r2SCAN run on Ru2Ir3Co2 (C2/m, no. 12) finished: N(E) within ~0.2 eV of EF = 1.001 states/eV per atom, spin polarisation near the Fermi level = -15.75 %, largest atomic spin magnetic moment = 1.978 Bohr magnetons
r2SCAN run on CrMnO4 (Cmcm, no. 63), In replacing Cr (In_Cr), 1-in-6 replacement (remark: not the ground state) finished: net spin magnetisation per cell = 27 Bohr magnetons, largest atomic spin magnetic moment = 3.685 Bohr magnetons
r2SCAN+D3(BJ)-ATM run on Na2Li2CaBi2 (R-3m, no. 166), (11-20) surface, 12.3 Å thick film finished: IP = 3.85 eV
PBEsol run on W2Ru5Cu (Amm2, no. 38) finished: cell volume per atom = 13.6 Å³ per atom
BEEF-vdW run on Ni3Cu2Ga (Cmmm, no. 65), (100) surface, 11.0 Å thick film finished: N(E) within ~0.2 eV of EF = 0.582 states/eV per atom
HSE06 run on CaIn2SnO6 (R3, no. 146), neutral In-site vacancy (V_In) (site 1 of 2), calculated in a cell of 30 atoms finished: net spin magnetisation per cell = 3 Bohr magnetons
SevenNet-0 (machine-learned potential) run on Hf6Co4SiGe5 (Cm, no. 8) finished: cell volume per atom = 15.9 Å³ per atom
r2SCAN run on GaCuO2 (Cmcm) finished: cell volume per atom = 11.0 Å³ per atom [lab value: GaCuO2 (R-3m): volume = 11.32 Å³/atom (diffraction)]
r2SCAN+SOC run on MgRh4Ge6 (I-42m, no. 121), (001) surface, 13.6 Å thick film finished: calculated energy gap = 0.00 eV
r2SCAN run on VMo2C2 (R-3m), (11-20) surface, 7.4 Å film finished: γ_surf = 3.04 J m⁻²
LDA run on CdZn5Te6 (R3), neutral Te vacancy (site 1 of 4), 24-atom cell finished: calculated widest gap in the density of states around EF = 1.200 eV, calculated E_LUMO − E_HOMO = 1.200 eV
HSE06 run on CdNiF4 (Cmmm, no. 65), (100) surface, 10.4 Å thick film finished: largest atomic spin magnetic moment = 1.803 Bohr magnetons